Simulation summary

According to GGA-PBEsol, Ti2Au2Rb2PN3 (Fmm2, #42) has a ΔH_f of -0.4 eV/atom.
According to LDA, Li2CoSe2 (P-4m2) (remark: not the ground state) has a calculated energy band gap of 0.0 eV.
At the PET-OMAD-S (machine-learned potential) level, InScN2 (P-3m1, #164) shows a ΔH_f of -1.0 eV/atom.
At the MACE-MPA-0 (machine-learned potential) level, ZnGeO2 (P4/nmm, #129) shows a ΔH_f of -1.2 eV/atom.
According to CHGNet 0.3.0 (machine-learned potential), NiCo3Si8 (Cmmm) (-0.8% biaxial strain in the (010) plane) has a strain-induced change in total energy of 0.523 meV/atom and an average in-plane stress (tensile positive) of -0.722 GPa.
According to rev-vdW-DF2, eta-Hf3N2 (under biaxial strain of +2% in the (0001) plane, other dimensions fixed) has a calculated energy band gap of 0.0 eV.
According to GGA-PBEsol, Cd2SO (P4/mmm) has a lattice parameter a of 3.623 Å, a c-axis lattice parameter of 5.002 Å, a ρ_calc of 6.903 g/cc and an average nearest-neighbor distance ⟨d_NN⟩ of 2.501 Å.
At the MACE-MPA-0 (machine-learned potential) level, zinc blende tungsten mononitride shows a relative energy vs. the wurtzite polymorph of 265.9 meV/atom.
At the AM05 level, AlGa5As6 (Cm, #8) shows a calculated energy band gap of 0.6 eV.
According to GGA-PBE, MoW2O9 (Cmmm, #65) (uniaxially strained by -0.75% along [010]) has a longest O bond length in the first coordination shell of 1.924 Å and a mean transverse normal strain of 0.101 %.
According to r2SCAN+rVV10, gadolinium(III) oxide (P6/mmm, #191) has a highest spin moment of any atom of 6.759 Bohr magnetons.
According to PET-OMat-S (machine-learned potential), CdMg2CoO4 (Pm) has a VRH shear modulus G of 34.53 GPa, a Young's modulus (Voigt–Reuss–Hill average) of 93.70 GPa, a Poisson's ratio ν_H in the Hill approximation of 0.357, a polycrystalline longitudinal elastic wave velocity v_l of 5.933 km s⁻¹, a transverse acoustic velocity v_T in polycrystalline form of 2.798 km s⁻¹ and a Debye temperature (elastic) of 395.0 K.
According to revPBE, BST 50/50 (P4mm, #99) has a calculated direct gap E_g,dir of 2.252 eV. In experiments on BaSrTi2O6 (alloy, Pm-3m), the smallest direct gap is 3.96 eV (film, optical transmittance).
According to rev-vdW-DF2, a sheet of germanium(II) sulfide has an IP of 5.3 eV.
At the GGA-PBE level, Co3Rh (Cmmm, #65) (under biaxial strain of +1.6% in the (010) plane, other dimensions fixed) (remark: doubtful) shows a strain-induced change in total energy of 8.090 meV/atom.
At the r²SCAN level, Li2SnO3 (C2/c) (remark: doubtful: it includes the strain energy of another functional's geometry) shows a ΔH_f of -2.1 eV/atom.
At the GGA-PBEsol level, GeSSe (Cc, #9) shows an energy relative to the I212121 ordering of -0.106 meV/atom.
At the GGA-PBEsol level, hexagonal InNi2 (pressure: 4 GPa) shows a mean density of states in a window of roughly ±0.2 eV centred on E_F of 0.660 states/eV per atom.
At the GGA-PBEsol level, wurtzite cadmium(II) telluride shows a VRH shear modulus G of 14.12 GPa, a Young's modulus (Voigt–Reuss–Hill average) of 38.09 GPa, a stiffness matrix element C11 of 61.82 GPa, a stiffness matrix element C12 of 34.62 GPa and a stiffness matrix element C13 of 28.11 GPa. In the lab, CdTe (F-43m) shows a shear modulus of 14.2 GPa and a Young's modulus of 36.5 GPa.
At the GGA-PBEsol level, AlGaP2 (P3m1, #156) (uniaxially strained by +1% along [1-100]) shows a mean transverse normal strain of -0.238 %.
At the GGA-PBE level, BaC8 (Fddd, #70) shows a ρ_calc of 3.459 g/cc, an average nearest-neighbor distance ⟨d_NN⟩ of 1.611 Å, a lattice parameter a of 4.993 Å and a length of lattice vector b of 8.652 Å.
At the HSE06 level, a sheet of magnesium diiodide shows a calculated energy band gap of 4.9 eV.
At the GGA-PBEsol level, a sheet of PbSn3O4 (uniaxial strain ε_yy = -0.8%, y in-plane and ⊥ shortest lattice vector) shows a calculated energy band gap of 2.8 eV.
At the PET-MAD-S 1.6 (machine-learned potential) level, θ-TaN (P-6m2) shows a VRH shear modulus G of 222.0 GPa, a Young's modulus (Voigt–Reuss–Hill average) of 519.0 GPa, a stiffness matrix element C11 of 549.1 GPa, a stiffness matrix element C12 of 134.6 GPa, a stiffness matrix element C13 of 74.04 GPa and a stiffness matrix element C33 of 692.4 GPa. In experiments on TaN (ε, P-62m), the Young's modulus is 575.65 GPa (293 K).
At the vdW-DF-cx level, Ti2CaBaO6 (Fm-3m, #225) (under biaxial strain of +0.75% in the (111) plane) (remark: doubtful: the result may have an error that comes from the set-up or the analysis) shows a CBM effective mass of 0.58 m0.
According to GGA-PBE, Au2CaSi2 (I4/mmm, #139) has a product of resistivity and electron mean free path along the c direction of 12.54 10⁻¹⁶ Ω m².
According to MACE-MPA-0 (machine-learned potential), Ti2WCoSi4 (Pm) has a bulk modulus of 166 GPa.
According to PET-OMat-S (machine-learned potential), cubic perovskite SrNbO3 (Pm-3m) (+2% uniaxial strain along [001]) has an atomic volume of 14 A^3/atom. Measurements on unstrained SrNbO3 (Pnma) find a volume of 13.07 Å³/atom (diffraction).
At the PET-OMAD-S (machine-learned potential) level, ruthenium monosilicide (F-43m, #216) shows an atomic volume of 18 A^3/atom.
According to r²SCAN, Cs3B2V3O12 (P-62m, #189) has a highest spin moment of any atom of 0.000 Bohr magnetons.
According to PBE+D3(BJ), LuOI (P4/nmm) (+2% biaxial strain in the (001) plane) (remark: without LO-TO splitting) has a top zone-centre optical mode of 506 cm^-1.
According to LDA, HgCdTe2 (P3m1, #156) (under biaxial strain of +2% in the (0001) plane) has a strain-induced change in total energy of 6.577 meV/atom and an average in-plane stress (tensile positive) of 1.517 GPa.